r²SCAN gives monoclinic Mg5S4Se [Cm, #8] a volume of 23 Å³/atom. GGA-PBE predicts that rhombohedral YMnO3 (yttrium manganese oxide) [R3, #146] (remark: not the ground state) has a density of 5.435 g/cm³, a mean distance to the nearest neighbour of 2.010 Å, a lattice constant a of 5.447 Å, a lattice constant c of 13.69 Å and a mean distance from the Mn site to its 6 nearest neighbours of 2.028 Å. Experimentally, YMnO3 (hexagonal, P63cm) has a density of 5.14 g/cm³ (single crystal). rev-vdW-DF2 gives orthorhombic C [Fmmm, #69] a lowest optical phonon at the zone centre (negative if imaginary) of 855.2 cm⁻¹. r²SCAN gives a two-dimensional crystal of Sb2OS2 (uniaxial strain of +4.8% in the sheet plane, transverse to the shortest primitive vector) a transverse strain in the plane of -0.608 %. GGA-PBE predicts that rhombohedral AgBiS2 (silver bismuth sulfide) [R-3m, #166] has a formation energy of -0.2 eV/atom. Experiment gives AgBiS2 (phase not stated) a formation enthalpy of -118.6 kJ/mol, or -0.3073 eV/atom (298 K, EMF). SevenNet-0 (machine-learned potential) predicts that tetragonal Ba2BiTaO6 (barium bismuth tantalum oxide) [P4/mmm, #123] has a formation energy of -2.4 eV/atom. PET-OMat-S (machine-learned potential) predicts that rhombohedral GaAlAsSb [R3m, #160] has a shear modulus (Hill average) of 33.09 GPa, a Young's modulus (Hill average) of 82.71 GPa, an elastic constant C11 of 106.5 GPa, an elastic constant C12 of 33.36 GPa, an elastic constant C13 of 26.27 GPa and an elastic constant C33 of 111.1 GPa. GGA-PBEsol gives orthorhombic OsPAs [Pmn21, #31] a calculated smallest direct gap of 1.042 eV. GGA-PBEsol predicts that MgV2O6 [C2/m] (at 8 GPa) (remark: without LO-TO splitting) has a highest zone-center phonon of 935 cm-1. As measured, MgV2O6 (monoclinic brannerite-type, C2/m) at ambient pressure has a highest zone-centre phonon of 922 cm⁻¹ (powder, 300 K, Raman). rev-vdW-DF2 gives PbBi2Sb2Te7 [P3m1] a calculated band gap of 0.2 eV. Stillinger-Weber (force field) predicts that trigonal Cd4Zn2SSe5 [P3m1, #156] has a lowest optical phonon at the zone centre (negative if imaginary) of 32.11 cm⁻¹. GGA-PBE gives orthorhombic Hf2SnGeO8 [Immm, #71] (-2.4% equibiaxial strain in (001)) a lattice constant a of 6.161 Å, a lattice constant b of 6.574 Å, a lattice constant c of 6.832 Å, a density of 8.116 g/cm³, a mean distance to the nearest neighbour of 1.959 Å and a shortest distance from Sn to its first shell of neighbours of 1.987 Å.